cubic RbPbI3 was studied in DFT-PBEsol (remark: doubtful), where its relative permittivity εr (electronic contribution, averaged over directions) equals 5.691 and its mean long-wavelength refractive index equals 2.386. When RbPbI3 (Pnma) is measured, the electronic permittivity is 4.82 (film, refractive index from interference).
PtNi3SiGe3 in #6 ((001) plane strained biaxially by -2%) was studied in DFT-PBE, where its volume equals 14.0 Å³/atom.
Within DFT-PBE, AgTaO3 in C2/c is found to have a mean bond length between the Ta site and its 4 nearest neighbours of 1.887 Å.
Within DFT-PBEsol, YbGeP2 in #156 (remark: doubtful: the cell's symmetry or starting geometry may have kept it from a lower structure) is found to have a density of 5.382 g/cm^3, an average nearest-neighbour interatomic distance of 2.484 Å, an a-axis length of 4.405 Å, a cell parameter along the c axis of 5.647 Å and a mean bond length between the Yb site and its 4 nearest neighbours of 2.637 Å.
Zn2SSe in #156 was studied in MS2 (remark: doubtful: it includes the strain energy of another functional's geometry), where its E_f equals -0.70 eV per atom.
Within revTPSS, SnGe4SeTe4 in #8 is found to have a calculated energy gap of 0.38 eV.
Within DFT (LDA), Hg3S2Te in #5 is found to have a calculated energy gap of 0.59 eV.
Within DFT-PBEsol, MnFe2CuGe2 in P3m1 is found to have a net magnetization of 0.92 Bohr magnetons per atom.
Zn2TiSnO6 in #146 was studied in mBJ (remark: doubtful), where its directionally averaged hole effective mass (harmonic mean) equals 1.601 m₀.
Within rev-vdW-DF2, NiAsSe3 in #12 (under +4.5% shear between [100] and [010]) is found to have an average nearest-neighbour interatomic distance of 2.434 Å, a shortest Se–neighbor distance in the first coordination shell of 2.394 Å and a maximum distance from Se to its first-shell neighbors of 2.672 Å.
A sheet of WS2 (+1% uniaxial strain along a shortest lattice vector) was studied in GFN1-xTB (tight binding) (remark: without LO-TO splitting), where its highest optical phonon frequency at Γ equals 447 cm^-1.
Within GFN1-xTB (tight binding), SnSi4Ge5 in Cm (+2.4% biaxial strain in the (010) plane) is found to have a volume of 24.7 Å³/atom.
Within DFT-PBEsol, Ti4AlN5 in R-3m is found to have a volume of 9.1 Å³/atom.
Within HSE06@PBE, B2AsSb in #160 is found to have a calculated minimum direct band gap of 2.173 eV.
Within EAM (force field), AuCu3-type MgPd3 is found to have a polycrystalline shear modulus in the Voigt-Reuss-Hill approximation of 29.68 GPa, a modulus of elasticity (Hill average) of 82.73 GPa, a c11 of 148.0 GPa, a c12 of 120.6 GPa and a c44 of 49.42 GPa.
Cr3C in #62 was studied in DFT-r2SCAN, where its average DOS within approximately ±0.4 eV of the Fermi level equals 0.770 states/eV per atom.
Within MACE-MPA-0 (machine-learned potential), La2YLuO6 in #6 is found to have a volume of 15.1 Å³/atom.
Pt4AlTlP3I3 in #156 (uniaxially strained by -4.5% along [0001]) was studied in DFT-PBEsol, where its mean lateral strain ε_lat equals 1.343 %.
Within PET-MAD-S 1.6 (machine-learned potential), Cd2SeTe in #164 is found to have an E_f of -0.52 eV per atom.
Within DFT-PBE, Li2SnF6 in #162 (uniaxially strained by +0.5% along [11-20]) is found to have an effective mass of electrons of 0.80 m₀.
Within DFT (LDA), La3FeAl2O9 in #123 (remark: doubtful: it includes the strain energy of another functional's geometry) is found to have an E_f of -3.33 eV per atom.
Ru6GeAs in #166 was studied in WC, where its average DOS within approximately ±0.2 eV of the Fermi level equals 1.159 states/eV per atom.
GeSi5N8 in #6 ((001) plane strained biaxially by +0.75%) was studied in GFN1-xTB (tight binding), where its volume equals 11.7 Å³/atom.
An ultrathin sheet of InS (uniaxial strain of -1.5% in the sheet plane, transverse to the shortest primitive vector) was studied in PBE+SOC, where its electron affinity (EA) equals 4.05 eV.